Calculated properties

formula & space group & system & theory & remark & result & experimental value \\
\hline
hexagonal copper sulfide (CuS) & P6$_3$mc & -2.4% isotropic strain within the (0001) plane & DFT (PBEsol) & without LO-TO splitting & highest zone-center phonon frequency 339 cm-1 & CuS (P63/mmc): highest zone-centre phonon 475 cm⁻¹ (film, Raman spectroscopy) \\
2H-TaS$_2$ & P6$_3$/mmc & - & r2SCAN+D3(BJ) & - & volume 19.3 Å³/atom & volume 19.18 Å³/atom (diffraction) \\
tetragonal CuAuCdSiTe$_4$ & I$\bar{4}$ & - & PET-OMAD-S (machine-learned potential) & - & lowest optical phonon at the zone centre (negative if imaginary) 28.80 cm⁻¹ & - \\
L10 AuCu & P4/mmm & -2.4% uniaxial strain along [001] & r2SCAN meta-GGA & - & lowest optical phonon at the zone centre (negative if imaginary) 143.4 cm⁻¹ & - \\
rhombohedral yttrium indium sulfide (YInS$_2$) & R$\bar{3}$m & - & DFT (PBEsol) & - & formation energy -1.44 eV/atom & - \\
tetragonal barium iron rhodium phosphide (BaFeRhP$_2$) & I$\bar{4}$m2 & - & r2SCAN meta-GGA & - & density of states within about 0.4 eV of the Fermi level 0.438 states/eV per atom & - \\
trigonal Zn-In compound Zn$_2$In$_3$ & P$\bar{3}$m1 & - & DFT (PBEsol) & - & resistivity times mean free path, ρλ (along c) 7.987 10⁻¹⁶ Ω m² & - \\
Ga4PAs2Sb & I-42m & - & r2SCAN meta-GGA & - & mean electron effective mass 0.06 m_e & - \\